Simulation summary

DFT (LDA) gives cubic perovskite NaNbO₃ a mean atomic volume of 12 A^3/atom. In experiments on NaNbO3 (Pm-3m), the volume is 12.24 Å³/atom (diffraction).

DFT-PBEsol predicts that In₂GeSiO₇ (Cm) has an E_form of -2.0 eV atom⁻¹.

PET-OMAD-S (machine-learned potential) predicts that wurtzite LiBr has a B0 of 20 GPa. Measurements on LiBr (NaCl structure, Fm-3m) find a bulk modulus of 23.8 GPa (298 K, adiabatic).

DFT-PBEsol predicts that aphthitalite (K₃NaS₂O₈) (under 7.5 GPa) (remark: without LO-TO splitting) has an ω_max(Γ) of 1200 cm^-1.